Simulation summary

| formula | symmetry | case | method | remark | mean atomic volume [Å3/atom] | measured |
|---|---|---|---|---|---|---|
| CO$_{2}$ | P4$_{2}$/mnm | - | HSE06+D3 | doubtful: two programs disagree under rVV10 | 15 | CO2 (Pa-3): volume = 14.82 Å³/atom (150 K, diffraction) |
| LiAgIn$_{2}$Se$_{4}$ | Aem2 | - | SevenNet-0 (machine-learned potential) | - | 28 | - |
| K$_{2}$SrPbSi$_{2}$O$_{7}$ | P3 | - | r²SCAN | - | 17 | - |
| SnMoS$_{2}$Se$_{2}$ | P$\bar{3}$m1 | - | r2SCAN+rVV10 | - | 22 | - |
| AlB2-type CrB2 | P6/mmm | -0.5% uniaxial strain along [0001] | rVV10 | - | 8 | unstrained CrB2 (P6/mmm): volume = 7.82 Å³/atom (diffraction) |
| ordered AgAlS$_{0.5}$Te$_{1.5}$ | P1 | - | PBEsol | - | 27 | - |
| AuAg | R$\bar{3}$m | - | PBEsol | - | 17 | - |
| FeAlSi$_{2}$ | Cmcm | +1.5% axial strain in the [001] direction | r²SCAN | - | 13 | - |
| InGa$_{2}$Al$_{3}$N$_{6}$ | P3m1 | - | HSE06 | - | 11 | - |
| zeta-Fe2N-type CV$_{2}$ | - | under 5 GPa | GFN1-xTB (tight binding) | - | 11 | CV2 (Pbcn) at ambient pressure: volume = 10.99 Å³/atom (diffraction) |
| Ta$_{8}$Co | I4/mmm | - | HSE06 | - | 17 | - |
| zircon-type GdVO$_{4}$ | - | +1.5% axial strain in the [110] direction | MACE-MPA-0 (machine-learned potential) | - | 14 | unstrained GdVO4 (I41/amd): volume = 13.86 Å³/atom (293 K, diffraction) |
| TaV$_{2}$Si$_{6}$ | C222 | under 2.5 GPa | PBEsol | - | 13 | - |
| Au$_{6}$In$_{5}$Bi | R32 | +3% axial strain in the [1$\bar{1}$00] direction | HSE12 | - | 23 | - |
| LaPdSb2 | P4/nmm | - | PBEsol | - | 25 | - |
| HfNbCoSi$_{2}$ | C2/m | +1.5% (010) biaxial strain | PET-OMat-S (machine-learned potential) | - | 15 | - |